Calculated properties

monoclinic K2Sr2USe6 (C2/m, no. 12); r²SCAN+rVV10; cell volume per atom: 33.1 A^3/atom
ZnGa2Al2 (Ibam); r²SCAN; cell volume per atom: 17.7 A^3/atom
cubic MgHfCoIr (F-43m, no. 216); r²SCAN; cell volume per atom: 15.4 A^3/atom
trigonal CuInS2 (copper indium disulfide) (P3m1, no. 156); r²SCAN; cell volume per atom: 21.3 A^3/atom; vs observed: CuInS2 (I-42d): volume 21.20 Å³/atom (diffraction)
tetragonal LaPdAlSi2 (I-4m2, no. 119); r²SCAN; cell volume per atom: 18.4 A^3/atom
CoRh3Al4 (P4/mmm); r²SCAN; cell volume per atom: 12.8 A^3/atom
monoclinic YSc2Se4 (P2/m, no. 10); r²SCAN; cell volume per atom: 24.4 A^3/atom
tetragonal ScZrFeCo (P4mm, no. 99); r²SCAN; cell volume per atom: 15.9 A^3/atom